DFT results

At the MACE-MPA-0 (machine-learned potential) level, PbVCO (space group P3m1, No. 156) (shear strain of +1.5% between the [1-100] and [0001] directions) shows an E$_{strained}$ − E$_{unstrained}$ of 0.061 meV atom⁻¹ and a shearing stress of 0.066 GPa. According to HSE06, HgZnSiS$_{4}$ (space group I-4, No. 82) has a calculated smallest valence-to-conduction band gap at the same k-point of 3.050 eV. At the PBEsol+D3(BJ) level, CsInBrF$_{2}$ (space group Imm2, No. 44) shows a hole effective mass (harmonic mean over directions) of 1.311 m_0. Experimentally, unstrained CoFe (Pm-3m) has a volume of 11.66 Å³/atom (diffraction). According to PET-OMAD-S (machine-learned potential), CoFe (space group P-6m2) (-1% uniaxial strain along [0001]) has an atomic volume of 9.8 Å³ per atom.